DFT results

Ta3W5MoAs [P4/nmm] was studied in r²SCAN, where its mean atomic volume equals 16.4 Å^3/atom.

RbSbB$_{2}$O$_{6}$ [No. 166] was studied in r²SCAN, where its total magnetic moment per atom equals 0.00 μB/atom.

BiAcBa$_{2}$O$_{6}$ [No. 225] was studied in r2SCANh, where its formation energy per atom equals -2.50 eV atom⁻¹.

Within r²SCAN, YbOsB4 [Cmmm] is found to have a mean atomic volume of 10.0 Å^3/atom.

Within PBE, Sc3SnC [Pm-3m] is found to have a mean atomic volume of 18.6 Å^3/atom.

Within r2SCAN+rVV10, ZrAgCsTe$_{3}$ [No. 63] is found to have a total magnetic moment per atom of 0.00 μB/atom.

Ta3Co2Si [Fd-3m] was studied in r²SCAN, where its formation energy per atom equals -0.37 eV atom⁻¹.

MgSb$_{2}$Br$_{2}$ [No. 166] was studied in r2SCAN+rVV10, where its mean atomic volume equals 31.4 Å^3/atom.

TaFeSr$_{2}$O$_{6}$ [No. 14] was studied in PBEsol+DMFT at 600 K, paramagnetic, where its largest instantaneous local magnetic moment along one axis from DMFT equals 4.72 μ_B, its largest long-lived local moment of the paramagnet along a single axis from dynamical mean-field theory equals 4.7 μ_B and its DMFT band gap in the paramagnetic phase equals 2.8 eV. In the lab, TaFeSr2O6 (alloy, Pnma) shows a band gap of 2.08 eV (nanostructure, diffuse reflectance).

Within r²SCAN, CoK$_{2}$CsO$_{2}$ [No. 139] is found to have a crystal density of 3.72 g/cm³, a formation energy with respect to competing phases of -24 meV per atom and a cohesive energy E$_{c}$ of 3.35 eV atom⁻¹.

Tl2Hg2PdCl8 [C2/m] was studied in r2SCAN+rVV10, where its mean atomic volume equals 26.1 Å^3/atom. In experiments on Tl2Hg2PdCl8 (C2/m), the volume is 27.05 Å³/atom (diffraction).

MgAcCsTe$_{3}$ [No. 63] was studied in r²SCAN, where its formation energy per atom equals -1.55 eV atom⁻¹.